Computed values

- (11-20)-oriented ordered Mg₀.₂Hg₀.₄Zn₀.₄Te surface in R3m, film thickness 8.9 Å: HSE06 hybrid DFT surface energy σ 0.20 J m⁻²
- (101)-oriented TiFe₃Al₂ surface in P4/mmm, film thickness 10.9 Å: r2SCAN meta-GGA (remark: doubtful) density of states N(E) averaged over approximately EF ± 0.2 eV 0.438 states/eV per atom, spin polarisation near the Fermi level -30.46 %, maximum local spin moment 3.129 μB
- ordered Ta₀.₅Nb₀.₅NiSi₂ in P4mm: EV93 magnetic moment 0.10 μ_B/atom
- SnPt₃S₄Se₄ in Cm, V(Se)× (site 4 of 4), simulation box of 36 atoms: HSEsol computed maximum bandgap in the neighbourhood of the Fermi energy 0.361 eV, computed HOMO-LUMO gap 0.361 eV
- MgVSiO₅ in Cc, v(Mg)×, simulation box of 32 atoms: HSE06 hybrid DFT computed HOMO-LUMO gap 1.153 eV, total spin moment per cell 2 μB, maximum local spin moment 0.799 μB
- ScZr3Ru4 in R-3m: r2SCAN meta-GGA lattice parameter a 4.589 angstrom, length of lattice vector c 22.47 angstrom
- ZrNbSn2Te4Se4 in Pm: MACE-MPA-0 (machine-learned potential) (remark: doubtful: it includes the strain energy of another functional's geometry) E_form -0.52 eV atom⁻¹
- Sr₂Cu₃InSn₄ in C222, Y(Sr), 1 in every 6 substituted: optB88-vdW (remark: doubtful: it includes the strain energy of another functional's geometry) substitution energy 0.57 eV
- RhCo2Ni in I4/mmm, (100) surface, 5.4 Å film: vdW-DF2 workfunction 5.16 eV
- MnPtSe₂S₂ in P2/m: rev-vdW-DF2 (remark: not the ground state) volume 19.3 A^3/atom
- Sb4CuNiC2S4 in Cm: PET-OMat-S (machine-learned potential) volume 19.0 A^3/atom
- Hf₈Ti₄Os₃Ru in I4/mmm: r2SCAN meta-GGA density of states N(E) averaged over approximately EF ± 0.4 eV 1.036 states/eV per atom
- (100)-oriented perovskite YGaO₃ surface, film thickness 11.1 Å: HISS computed min. direct gap 5.188 eV
- Ti₅Nb₅Si₆ in Cm, V(Si)× (site 1 of 4), simulation box of 48 atoms: r2SCAN meta-GGA density of states N(E) averaged over approximately EF ± 0.4 eV 0.736 states/eV per atom
- (110)-oriented PdNi₄ surface in I4/m, film thickness 8.0 Å: HSE06 hybrid DFT (remark: doubtful: the run may have ended in a false, metastable or unconverged electronic or spin state) magnetic moment 0.81 μ_B/atom
- Hg₇Se₂Te₅ in Cm, Hg(Te)× (site 4 of 5), relative to the pure elements, supercell of 42 atoms: rMS-RPBEl (remark: doubtful: it includes the strain energy of another functional's geometry) formation energy 1.47 eV
- Mg3PtAl3Ge2 in P-62m, (10-10) surface, 11.7 Å film: DFT-LDA (remark: doubtful: it includes the strain energy of another functional's geometry) surface energy σ 1.03 J m⁻²
- In₂AlBSb₄ in Pmm2, Ga(B), 1 in every 4 substituted: PET-OMat-S+D3(BJ) (machine-learned potential) substitution energy -1.94 eV
- HgSe in Pmn2₁: r2SCAN meta-GGA volume 27.6 A^3/atom [expt.: HgSe (F-43m): volume 28.07 Å³/atom (diffraction)]
- (11-20)-oriented Ni₂AgAl₃ surface in P3m1, film thickness 8.3 Å: HSE06 hybrid DFT density of states N(E) averaged over approximately EF ± 0.2 eV 0.402 states/eV per atom
- CuAl2O4 in Fd-3m: r2SCAN meta-GGA (remark: doubtful: the cell isn't fully relaxed) density of states N(E) averaged over approximately EF ± 0.4 eV 0.357 states/eV per atom, spin polarisation near the Fermi level -93.77 %, maximum local spin moment 0.690 μB
- KInH in R-3m, V(K)×, relative to the pure elements, supercell of 24 atoms: GGA-PBEsol formation energy 1.03 eV
- Sc3Rh2Ag in P4/mmm, neutral Rh vacancy, 24-atom cell, from the pure elements: PET-OMAD-S (machine-learned potential) formation energy 2.45 eV
- Ga₃AlN₃P in R3m: HISS computed maximum bandgap in the neighbourhood of the Fermi energy 1.470 eV, computed HOMO-LUMO gap 1.470 eV